Simulation summary

orthorhombic europium manganite (EuMnO3) in No. 62 by HSE06 hybrid DFT => c33 257 GPa, c44 98.4 GPa, c66 89.2 GPa
beta-nickel monoaluminide by DFT (PBE) => c33 208 GPa, c44 117 GPa, c66 117 GPa; vs observed: C44 112 GPa (B2, single crystal, 298 K)
α-beryllium dihydride in No. 72 by r2SCAN meta-GGA => c33 92.2 GPa, c44 32.7 GPa, c66 24.4 GPa
rock-salt yttrium monosulphide in No. 225 by revPBE => c33 214 GPa, c44 22.1 GPa, c66 22.1 GPa; vs observed: C44 30 GPa
CsCl-type cobalt monoaluminide by LAK => c33 262 GPa, c44 149 GPa, c66 149 GPa
rhodochrosite (manganous carbonate) by r2SCAN+rVV10 => c33 129 GPa, c44 44.7 GPa, c66 63.5 GPa; vs observed: C33 133 GPa (Brillouin scattering), C44 44.5 GPa (Brillouin scattering), C66 66 GPa (Brillouin scattering)
AlB2-type titanium diboride by LAK => c33 475 GPa, c44 274 GPa, c66 314 GPa; vs observed: C33 440 GPa (hexagonal, single crystal, 298 K), C44 260 GPa (single crystal, dynamic resonance), C66 299 GPa (single crystal, 300 K, rectangular parallelepiped resonance)
chalcopyrite zinc germanium diphosphide by PBE0 => c33 135 GPa, c44 69.7 GPa, c66 67.9 GPa
zinc aluminate spinel by r2SCAN meta-GGA => c33 306 GPa, c44 149 GPa, c66 149 GPa; vs observed: C44 139 GPa (spinel, single crystal, 298 K, Brillouin scattering)
hexagonal Ti2GaN in No. 194 by DFT (PBE) => c33 278 GPa, c44 120 GPa, c66 111 GPa
hexagonal close-packed zirconium by B3LYP => c33 166 GPa, c44 47.1 GPa, c66 51.0 GPa; vs observed: C33 164.8 GPa (hcp, single crystal, 298 K), C44 32 GPa (hcp, single crystal, 298 K), C66 36 GPa (hexagonal, single crystal)
cubic ferrous aluminate (FeAl2O4) in No. 227 by rev-vdW-DF2 => c33 244 GPa, c44 106 GPa, c66 106 GPa; vs observed: C44 133.5 GPa (single crystal, MHz ultrasonics)
CsCl-type CsI in Pm-3m by RPBE => c33 17.0 GPa, c44 1.3 GPa, c66 1.3 GPa; vs observed: C44 6.44 GPa (CsCl type, single crystal, 286 K, adiabatic)
Eu3Fe5O12 in Ia-3d by r2SCAN0 => c33 287 GPa, c44 79.8 GPa, c66 79.8 GPa; vs observed: C44 76.2 GPa (ultrasonic velocities)
KF in Fm-3m by SCAN => c33 82.2 GPa, c44 11.8 GPa, c66 11.8 GPa; vs observed: C44 12.73 GPa (single crystal, 200 K)
TlCl in Pm-3m by PBE0 => c33 42.6 GPa, c44 6.4 GPa, c66 6.4 GPa; vs observed: C44 7.69 GPa (cubic, single crystal, 298 K)
filled skutterudite PrRu4P12 by optB88-vdW => c33 289 GPa, c44 100 GPa, c66 100 GPa
alpha-titanium in No. 194 by HSE06+D3 => c33 247 GPa, c44 78.0 GPa, c66 76.5 GPa; vs observed: C33 180.7 GPa (single crystal), C44 46.7 GPa (hcp), C66 35.2 GPa (single crystal)
cadmium selenochromite spinel by PBE+U => c33 82.6 GPa, c44 31.2 GPa, c66 31.2 GPa
211 MAX phase Ta2AlC by PBE+D3 => c33 350 GPa, c44 166 GPa, c66 118 GPa
cubic CsPbCl3 in Pm-3m by r2SCAN+D3 => c33 60.7 GPa, c44 5.4 GPa, c66 5.4 GPa; vs observed: C44 5.04 GPa (by ultrasound)
rutile-type iron difluoride by vdW-DF3-opt2 => c33 171 GPa, c44 33.6 GPa, c66 75.4 GPa; vs observed: C33 184 GPa (1.5 K)
monazite neodymium(III) phosphate by B3LYP => c33 170 GPa, c44 55.6 GPa, c66 52.2 GPa
Au in Fm-3m by RPBE => c33 134 GPa, c44 22.2 GPa, c66 22.2 GPa; vs observed: C44 42 GPa (fcc)
perovskite YTiO3 in Pnma by RPBE => c33 271 GPa, c44 62.7 GPa, c66 85.8 GPa
rock-salt lithium fluoride by vdW-DF-cx => c33 125 GPa, c44 60.3 GPa, c66 60.3 GPa; vs observed: C44 63.64 GPa (NaCl type, single crystal, 298 K)
cubic rubidium tetrahydridoborate in No. 216 by r2SCAN0 => c33 34.5 GPa, c44 5.9 GPa, c66 5.9 GPa
C in Fd-3m by PBE+D3 => c33 1068 GPa, c44 574 GPa, c66 574 GPa; vs observed: C44 577.6 GPa (diamond, single crystal, isotopically enriched, 99.2% 13C, Brillouin scattering)
wurtzite zinc monosulfide in No. 186 by vdW-DF3-opt2 => c33 142 GPa, c44 27.1 GPa, c66 31.8 GPa; vs observed: C33 138 GPa (single crystal, ultrasonic), C44 28.6 GPa, C66 32.4 GPa
YbAs in Fm-3m by revPBE+D3 => c33 179 GPa, c44 16.4 GPa, c66 16.4 GPa; vs observed: C44 47 GPa (NaCl structure, single crystal, Brillouin scattering)
NaCl-type lanthanum monosulphide by PBE+D3 => c33 217 GPa, c44 21.6 GPa, c66 21.6 GPa
Ca2N in R-3m by PBE0 => c33 57.3 GPa, c44 3.1 GPa, c66 38.6 GPa